Calculated properties

Within optB88-vdW, L12 Pt3Ag (Pm-3m) (+2% uniaxial strain along [110], other dimensions held) (remark: without LO-TO splitting) is found to have an ω_max(Γ) of 188 cm^-1. Within HSE, Mg2Zn2Se3Te (Cm) is found to have a volume of 26.3 Å^3/atom. Sn3SeS5 (R3, no. 146) (under uniaxial strain of -2.25% in the [11-20] direction) was studied in DSH, where its calculated bandgap equals 2.27 eV. Within r²SCAN+D3(BJ), ZnIn2GeO6 (P-3m1) is found to have a volume of 12.4 Å^3/atom. LaScTa2O8 (C2) was studied in r²SCAN (remark: doubtful), where its hole effective mass m_h* harmonically averaged over directions equals 2.274 m_e. Within GGA-PBEsol, Cd3HgSSe3 (Pm) is found to have a modulus of rigidity (Hill average) of 15.10 GPa, a Hill Young's modulus E_H of 41.41 GPa, a Γ-point frequency of the computational cell's topmost phonon branch of 264.0 cm^-1, an energy relative to the composition-weighted average of Cd4SSe3 and Hg4SSe3 in their Pm forms of 7.004 meV per atom, a Poisson's ratio (Hill) of 0.371 and a polycrystalline longitudinal sound velocity of 3.473 km/s. Ge2Sn2TeSSe2 (Cm, no. 8) was studied in vdW-DF-cx, where its volume equals 25.4 Å^3/atom. In3AlP2Sb2 (Pmm2) was studied in r²SCAN, where its lowest optical phonon frequency at Γ (imaginary shown as negative) equals 37.14 cm^-1. ordered Si1.5Ge1.5N4 (Cc, no. 9) was studied in r²SCAN+SOC, where its volume equals 11.4 Å^3/atom. Within HISS, OsCsF6 (R-3m, no. 166) is found to have a bulk elastic modulus of 12 GPa. Within GGA-PBEsol, PtNb2 (I4/mcm, no. 140) (at 6 GPa) is found to have a DOS near E_F (about ±0.2 eV) of 0.945 states/eV per atom. Within GGA-PBEsol, IrMo3Zr2 (R-3m, no. 166) is found to have a volume of 17.4 Å^3/atom. wurtzite BP (under uniaxial strain of -2.4% in the [0001] direction) was studied in SOGGA11, where its lowest optical phonon frequency at Γ (imaginary shown as negative) equals 192.4 cm^-1, its average high-frequency dielectric constant equals 9.479, its directionally averaged long-wavelength refractive index equals 3.079 and its birefringence Δn (n_e − n_o) equals 0.033. Measurements on unstrained BP (F-43m) find a refractive index of 3.26 (at 514.5 nm, 298 K, Brewster angle). Measurements on unstrained BP (zincblende, F-43m) find an electronic permittivity of 8.6. Cr2Ti3 (R-3m, no. 166) was studied in r²SCAN, where its DOS near E_F (about ±0.2 eV) equals 0.790 states/eV per atom. Within AM05, BiCd3ClI2 (Pm, no. 6) is found to have an E_f of -0.49 eV/atom. Pb2CdS3 (P-3m1) was studied in GLLB-SC, where its electron band mass equals 0.29 m_e. Mo2Ru3Nb4 (P-3m1, no. 164) was studied in DFT-LDA (remark: doubtful: the average over energy may be far from the value at the Fermi level itself, and can even change the other way), where its DOS near E_F (about ±0.2 eV) equals 0.990 states/eV per atom. Li3Ga (Fm-3m) (-1.2% biaxial strain in the (110) plane) was studied in PET-OMat-S (machine-learned potential), where its volume equals 15.7 Å^3/atom. Within r²SCAN+D3(BJ), Bi2OS2 (C2/m, no. 12) is found to have a volume of 23.3 Å^3/atom. Within N12, AgCsO2 (Pmmm, no. 47) is found to have an elastic Debye temperature θ_D of 220.1 K. Within r²SCAN, α-cristobalite SiO2 (P41212, no. 92) is found to have an E_f of -3.05 eV/atom. Measurements on SiO2 (P41212) find a formation enthalpy of -909.5 kJ/mol, or -3.142 eV/atom (α-cristobalite, 298 K). Within PET-MAD-S 1.6 (machine-learned potential), ordered MgTe0.25S0.75 (P-43m, no. 215) is found to have a volume of 25.1 Å^3/atom. SnSi7 (Cm) was studied in PET-OMat-S (machine-learned potential), where its volume equals 22.0 Å^3/atom. Within r²SCAN+D3(BJ)-ATM, Zn3ScAlS6 (R3m) is found to have an electron band mass of 0.71 m_e. Within PET-OMAD-S+D3(BJ) (machine-learned potential), Hg3K3Rb3TeSe2 (Imm2, no. 44) is found to have an E_f of -0.76 eV/atom. cubic K2CsSb was studied in PET-OMAD-S (machine-learned potential), where its modulus of rigidity (Hill average) equals 9.10 GPa, its Hill Young's modulus E_H equals 22.31 GPa, its C11 equals 21.85 GPa, its C12 equals 9.41 GPa, its C44 equals 11.75 GPa and its Poisson's ratio (Hill) equals 0.226. Within HSE, AlZnPtRu (F-43m, no. 216) is found to have an E_f of -0.79 eV/atom. Within PET-MAD-S 1.6+D3(BJ) (machine-learned potential), Ga4InSb2P3 (Cm, no. 8) is found to have a volume of 24.1 Å^3/atom. Within DFT-LDA, LiIBr2 (R-3m, no. 166) is found to have a volume of 28.5 Å^3/atom. Within r²SCAN, NbLuBa2O6 (Fm-3m, no. 225) (remark: without LO-TO splitting) is found to have an ω_max(Γ) of 806 cm^-1. Within HSE, antifluorite Mg2Si (under uniaxial strain of -1% in the [111] direction) is found to have a volume of 21.0 Å^3/atom. Experiment gives unstrained Mg2Si (Fm-3m) a volume of 21.34 Å³/atom (diffraction). Within HSE, zinc blende CuO is found to have a calculated bandgap of 0.00 eV.